Computed values

| Formula | Symmetry | Case | Functional | Remark | Result | observed |
|---|---|---|---|---|---|---|
| SnGeSi₁₀ | #8 | - | DFT (PBE) | - | volume 21.8 Å³/atom | - |
| NiAuIn₂ | #10 | (100) in-plane biaxial strain of -1.5% | DFT (PBE) | - | volume 20.2 Å³/atom | - |
| SnBi | #64 | uniaxial strain ε = -2.25% along [010] | DFT (PBEsol) | - | density of states N(E) averaged over approximately E_F ± 0.2 eV 0.546 states/eV per atom | - |
| YHfFe4 | F-43m | - | DFT (PBEsol) | - | magnetic moment 1.00 μB/atom | - |
| Li₂AgAl | #225 | - | DFT-LDA | without LO-TO splitting | top zone-centre optical mode 423 cm⁻¹ | - |
| rutile TiO2 | P42/mnm | +1% biaxial strain in the (001) plane | DFT (PBEsol) | without LO-TO splitting | top zone-centre optical mode 778 cm⁻¹ | unstrained TiO2 (rutile, P42/mnm): highest zone-centre phonon 826 cm⁻¹ (single crystal, B2g mode) |
| ordered AlP₀.₅As₀.₅ | #160 | uniaxial strain ε = -3% along [0001] | r2SCAN meta-GGA | - | volume 21.3 Å³/atom | - |
| ordered Hf₀.₇₅Ti₀.₂₅O₂ | #38 | keeping the Hf₃ZrO₈ lattice | GLLB-SC | - | theoretical direct band gap 4.707 eV | - |
| PdNi₃Si₄ | #6 | - | r2SCAN meta-GGA | doubtful: it includes the strain energy of another functional's geometry | formation energy from the elements -0.46 eV atom⁻¹ | - |
| lanthanum lutetium oxide | #156 | - | PBE+D3(BJ) | - | theoretical band gap E_g 4.11 eV | LaLuO3 (Pnma): optical gap 5.6 eV (at an unstated temperature, on a single crystal) |
| ordered Sr₀.₅Ca₀.₅F₂ | #166 | (0001) in-plane biaxial strain of -1.5% | DFT (PBEsol) | - | a 3.901 Å; cell parameter along the c axis 19.59 Å; ρ_calc 3.929 g/cm³; mean nearest-neighbour (NN) spacing 2.372 Å; shortest Ca nearest-neighbour distance 2.350 Å; maximum distance from Ca to its first-shell neighbors 2.375 Å | - |
| ScGe2BiSe5 | P3m1 | - | DFT-LDA | doubtful: the average over energy may be far from the value at the Fermi level itself, and can even change the other way | density of states N(E) averaged over approximately E_F ± 0.2 eV 0.225 states/eV per atom | - |